{"formula": "Zr2Al3", "sg": "Fdd2, No. 43", "case": "unit cell chosen so that c < a < b", "xc": "DFT-r2SCAN", "lattice constant a [Å]": 9.594, "lattice constant b [Å]": 13.949, "lattice constant c [Å]": 5.565, "measured": "a = 9.601, b = 13.91, c = 5.578 Å (on the paper's own axes)"}
{"formula": "sphalerite-type GaN with Zn and Hf occupying 25% and 25% of the cation sublattice, respectively", "case": "zero external stress, random alloy modelled by one Ga24Zn12Hf12N48 SQS", "xc": "r²SCAN+rVV10", "remark": "not checked against measurements", "lattice constant a [Å]": 4.622}
{"formula": "η2-CuAl", "xc": "RPBE", "lattice constant a [Å]": 12.2163, "lattice constant b [Å]": 4.140, "lattice constant c [Å]": 6.9902}
{"formula": "rutile TiO2/GeO2 (100) superlattice", "case": "1 + 3 cation layers per period, relaxed at zero stress, P2/m, referred to the ideal rutile unit cell axes", "xc": "DFT-PBEsol", "remark": "not checked against measurements", "lattice constant a [Å]": 4.481, "lattice constant b [Å]": 4.480, "lattice constant c [Å]": 2.887, "volume per formula unit [Å³]": 28.98, "largest deviation of a cell angle from 90° [degrees]": 0.1}
{"formula": "HfO2:Ca (Pca2₁, 3.12% cation-site substitution, 1.56% of O sites vacant for charge balance)", "case": "(001) film, εxx = εyy = -2%, single SQS cell (Hf31CaO63)", "xc": "DFT-r2SCAN", "remark": "not checked against measurements", "lattice constant a [Å]": 5.146, "lattice constant b [Å]": 4.933, "lattice constant c [Å]": 5.145}
{"formula": "layered hexagonal (held flat) AlN with Zn on 33.3% of the cation sites and V on 16.7% of the cation sites", "case": "stress-free, one quasi-random Al24Zn16V8N48 cell", "xc": "DFT (LDA)", "remark": "not checked against measurements", "lattice constant a [Å]": 3.295, "lattice constant c [Å]": 4.311}
{"formula": "GaN in the flat-layer P6_3/mmc-type hexagonal structure (planarity imposed), with Mg on 4.17% and Zr on 4.17% of cation sites", "case": "zero external stress, random alloy modelled by one Ga44Mg2Zr2N48 SQS", "xc": "r²SCAN+rVV10", "remark": "not checked against measurements", "lattice constant a [Å]": 3.331, "lattice constant c [Å]": 4.684}
{"formula": "epsilon-Au3In", "case": "cell chosen so that a < b", "xc": "DFT-r2SCAN", "lattice constant a [Å]": 4.7311, "lattice constant b [Å]": 5.9884, "lattice constant c [Å]": 5.192, "measured": "a = 4.746, b = 5.864, c = 5.168 Å (diffraction, on the paper's own axes)"}